Simulation summary

ErAsSe in Pnma by r2SCAN+rVV10 → density 8.30 g/cm3, decomposition energy (negative if stable) -62 meV/atom, DOS at EF 0.01 per eV per atom
LiFe6Ge4 in R-3m by r2SCAN → modulus of rigidity 68 GPa, E 172 GPa
Mg7Au2Sn in I4/mmm by r2SCAN → atomic volume 21.7 Å³/atom
Sc3GaS in Pnma by r2SCAN (remark: the magnetic order is undecided) → magnetization M 0.14 μB/atom
SrSn(PO4)2 in C2/c, (20-1) surface plane by r2SCAN → surface energy γ 0.90 J m-2
strontium hexahydroxozincate (Sr2Zn(OH)6) in P21/c by DD-r2SCANH with spin-orbit coupling → DD-r²SCANH direct–fundamental gap difference Eg,dir − Eg 0.00 eV
ordered CuAlTe1.5S0.5 in C2 by r2SCAN (remark: without LO-TO splitting) → highest phonon wavenumber at q = 0 (without LO–TO splitting) 389 1/cm
Rb2MgSiTe4 in I-42m by r2SCAN → modulus of rigidity 11 GPa, E 27 GPa
Fe9ZnGe2 in I4/mmm by r2SCAN → magnetization M 1.91 μB/atom
RbMg4P3 in R-3m by AMSET without the carriers' screening of phonons (r2SCAN's bands fitted to HSE06's, with spin-orbit coupling) → polar optical phonon (POP) fraction of intrinsic electron scattering at 900 K 90 %, n-type power factor anisotropy at 900 K (AMSET, best-axis peak over worst-axis value at the same doping) 52.0, (S²σ)_max along the best-performing axis (n-type, T = 900 K, AMSET) 21.3 μW/(cm K²), AMSET n-type conductivity at 900 K for n = 10¹⁹ cm⁻³ 17 S/cm, AMSET carrier mobility at an n-type doping level of 10¹⁹ cm⁻³ and T = 900 K 11 cm²/Vs
Zr5N2 in C2/c, (71-1) surface plane by r2SCAN → surface energy γ 2.05 J m-2
Na2Ca3I8 in R-3m by HSE06, of the electrons alone, at long wavelengths → optical anisotropy Δn 0.028, refraction index 1.760
ordered MgSnAs0.5P1.5 in C2, (100) surface plane by r2SCAN+rVV10 (remark: may be polar) → surface energy γ 1.07 J m-2
silver monoiodide (AgI) in P63mc by an optimally tuned hybrid (PBE-based, with a spin-orbit correction) → calculated difference between the minimum direct gap and the fundamental gap with the optimally tuned hybrid functional 0.00 eV
Ti8ON4 in P-4m2 by r2SCAN → density 5.05 g/cm3, decomposition energy (negative if stable) 53 meV/atom, atomization energy per atom 6.26 eV per atom, DOS at EF 0.60 per eV per atom
BaRh2Ga2 in I4/mmm, (105) surface plane by r2SCAN → vacuum work function 3.05 eV
r-boron monosulfide by GW (G0W0 from r2SCAN) → calculated band gap 3.44 eV; vs experimental value: band gap = 3.1 eV (rhombohedral layered r-BS, powder, 300 K, UV-visible absorption spectroscopy)
Sc2GeO5 in C2/c by r2SCAN → density 4.04 g/cm3, decomposition energy (negative if stable) 44 meV/atom, atomization energy per atom 6.34 eV per atom
ScNb2O6 in P21/c by r2SCAN → atomic volume 11.9 Å³/atom
Ag2ZnGeTe4 in I-4, temperature: 300 by Boltzmann equation in PBEsol → PBEsol-BTE average phonon linewidth normalized by frequency at 300 K 3.23 %, relative contribution of phonon coherences to the lattice thermal conductivity at 300 K (BTE, PBEsol) 3.95 %
Hf2ZrCo9 in R-3m, (0001) surface plane by r2SCAN → surface energy γ 2.38 J m-2
Cu2CdSiSe2S2 in C2 by r2SCAN → r2SCAN Boltzmann-transport lattice thermal conductivity κl along the best-conducting direction at 300 K 3.54 W m-1 K-1
Y5Au2 in C2/c, (11-3) surface by r2SCAN → vacuum work function 3.21 eV
Ce3Ga in Pm-3m, (110) surface plane by r2SCAN → vacuum work function 2.96 eV